DFT results

DD-r²SCANH run on Br3 F1 (space group Cmc2₁), P = 4 GPa finished: calculated Eg = 2.9 eV
PBEsol+DMFT run on C1 Hf2 N1 Ti1 (space group R3m) finished: calculated Eg = 0.0 eV
sX-LDA run on GeSi3 (space group P-4m2), +0.75% biaxial strain in the (001) plane finished: calculated Eg = 0.6 eV
r²SCAN0 run on Li1 O4 Rb1 W1 (space group I4̄), -3.6% axial strain in the [001] direction finished: calculated Eg = 7.7 eV
DFT-r2SCAN run on At2 Ba1 Cd1 H2 O2 (space group Cm) finished: calculated Eg = 2.4 eV
DD-r²SCANH run on Al6 In1 P4 Sb3 (space group Cm) finished: calculated Eg = 1.1 eV
DFT-HSE06 run on silver aluminium selenide (space group P4̄m2) finished: calculated Eg = 1.8 eV [expt.: AgAlSe2 (I-42d): band gap = 2.55 eV]
HISS run on C4 Si1 Ti1 W2 (space group P3m1) finished: calculated Eg = 0.0 eV
HISS+SOC run on Cd1 N2 Si1 (space group I4̄2d), P = 10 GPa finished: calculated Eg = 4.1 eV
DFT-HSE06 run on Ag1 Ni1 Ru2 (space group P4mm) finished: calculated Eg = 0.0 eV
SCAN run on As1 B3 P1 Sb1 (space group P3m1) finished: calculated Eg = 0.7 eV
AK13 run on cesium sodium indium chloride (space group Fm3̄m) finished: calculated Eg = 4.6 eV [expt.: optical gap = 4.9 eV (powder, UV-vis absorption)]
DFT-PBEsol run on In3Al2P4Sb (space group Imm2), -0.8% uniaxial strain along [100] finished: calculated Eg = 0.4 eV
DFT-HSE06 run on Zn2PN3 (space group Cmc21), +2% uniaxial strain along [100], other dimensions held finished: calculated Eg = 4.0 eV [expt.: unstrained Zn2PN3 (Cmc21): band gap = 3.7 eV (powder, diffuse reflectance)]
GLLB-SC run on AlN (space group F-43m), at 1.5 GPa finished: calculated Eg = 6.0 eV [expt.: AlN (zincblende, F-43m) at ambient pressure: band gap = 5.34 eV]
HSE03 run on Hf1 N2 Sn3 Zr4 (space group Fmmm), using the HfTi₃Zr₄N₂ cell parameters finished: calculated Eg = 0.0 eV
HISS run on Al3 In5 (space group Amm2) finished: calculated Eg = 0.0 eV
r²SCANh run on In2Ga3N5 (space group I-4m2) finished: calculated Eg = 1.5 eV [expt.: In2Ga3N5 (alloy, P63mc): band gap = 2.05 eV (film, optical transmission)]
DFT-PBEsol run on Hg1 K2 Se4 Sn1 (space group I4̄2m), P = 4 GPa finished: calculated Eg = 1.3 eV [expt.: Hg1 K2 Se4 Sn1 (tetragonal) at ambient pressure: band gap = 2.01 eV]
MN12-SX run on Cu1 Nb2 Sb3 (space group P4̄m2), +0.75% axial strain in the [001] direction finished: calculated Eg = 0.0 eV
DFT-HSE06 run on C1 N4 Sn2 (space group Aea2) finished: calculated Eg = 3.0 eV
HSE03 run on C2 Nb2 V1 (space group R3̄m) finished: calculated Eg = 0.0 eV
PBEsol+DMFT run on Ge1 Ru4 Zn2 Zr1 (space group P4/mmm) finished: calculated Eg = 0.0 eV
PBEsol+D3(BJ) run on Be1 Ge2 Mg1 P4 (space group I4̄), -1% isotropic strain within the (110) plane finished: calculated Eg = 1.1 eV